First-principles data

GGA-PBE run on GaN3ScY (space group Cm, monoclinic) finished: calculated smallest direct gap = 0.834 eV
HSE06@PBE run on GaInS2 (space group P-6m2, hexagonal), keeping the InGaSe2 lattice finished: calculated smallest direct gap = 1.254 eV
GW (G0W0 from PBE) run on CuAu-ordered AsGa2P, ε_biax = +2% in the (100) plane finished: calculated smallest direct gap = 1.119 eV [observed: GaP0.5As0.5 (alloy, F-43m): smallest direct gap 2.04 eV (polycrystal, 1e+17 carriers per cm³, 300 K, electroreflectance)]
B3LYP run on gallium monophosphide (space group F-43m, cubic), keeping the GaAs lattice finished: calculated smallest direct gap = 2.009 eV [observed: unstrained GaP (F-43m): smallest direct gap 2.78 eV (E0 end point of the alloy series)]